CoPtNi2Si4 (Pm, monoclinic), +1.6% strain applied along the [100] axis by PBE => lattice constant a 5.320 Å, cell length b 3.337 Å, length of lattice vector c 5.832 Å, crystallographic density Dx 7.761 g/cm3, mean nearest-neighbour distance 2.316 Å, shortest Pt nearest-neighbour distance 2.378 Å
sodium iodide (Cmmm, orthorhombic) by LDA (remark: doubtful: it includes the strain energy of another functional's geometry) => formation energy from the elements -1.41 eV atom⁻¹; vs measured: NaI (Fm-3m): formation enthalpy -288 kJ/mol (298 K)
barium ferroniobate (P4/mmm, tetragonal), -3% (110) biaxial strain by HSE06 (remark: not the ground state) => calculated band gap 0.00 eV
GaP (R-3m) by PBE => G_VRH 46.95 GPa, Hill-averaged Young's modulus 113.7 GPa, total energy per atom referenced to the zinc-blende (B3) structure 128.9 meV atom⁻¹, Poisson's ratio (Hill) 0.210, empirical-model Hv 7.089 GPa; vs measured: GaP (F-43m): shear modulus 56 GPa (polycrystal, 298 K), Young's modulus 139 GPa (polycrystal, 298 K), Poisson's ratio 0.31 (single crystal), Knoop hardness 9.45 GPa (25 g load, varies by ±1550 MPa with indenter orientation)
Cs4CaNi3F12 (R-3m, rhombohedral) by PBE+U => lattice constant a 6.304 Å, length of lattice vector c 30.46 Å
CoPd (P3m1, trigonal), +0.75% strain applied along the [1-100] axis by MACE-MPA-0 (machine-learned potential) => strain energy Es 0.457 meV atom⁻¹, uniaxial stress σ (positive in tension) 1.451 GPa
H4NBr (P-43m) by PET-OMat-S (machine-learned potential) => G_VRH 9.55 GPa, Hill-averaged Young's modulus 25.40 GPa, elastic stiffness c11 40.07 GPa, elastic stiffness c12 17.20 GPa, elastic stiffness c44 8.47 GPa, Poisson's ratio (Hill) 0.330
Co2Pd (P-3m1, trigonal) by PBEsol => density of states within about 0.2 eV of the Fermi energy 0.885 states/eV per atom, average Fermi velocity 3.651 10⁵ m/s, spin polarisation near the Fermi level -62.30 %, maximum spin magnetic moment on a single atom 1.789 μB
ordered GaAs0.25Sb0.75 (Cm, monoclinic), pressure: 0.5 GPa by r2SCAN => lattice constant a 14.06 Å, cell length b 4.251 Å, length of lattice vector c 7.350 Å, crystallographic density Dx 5.522 g/cm3, mean nearest-neighbour distance 2.550 Å, shortest As nearest-neighbour distance 2.460 Å
ordered Ga0.25Sc0.75N (Pmm2, orthorhombic), pressure: 8 GPa by PBE => longest Sc bond length in the first coordination shell 2.227 Å, dilatation ΔV/V -4.471 %
ordered PbSi0.5Ge1.5 (Cm, monoclinic) by PET-OMat-S (machine-learned potential) => formation energy from the elements 0.22 eV atom⁻¹
β-trilithium antimonide, -1.2% (111) biaxial strain by PBEsol => average volume per atom 16.8 Å³/atom; vs measured: unstrained Li3Sb (Fm-3m): volume 17.64 Å³/atom (diffraction)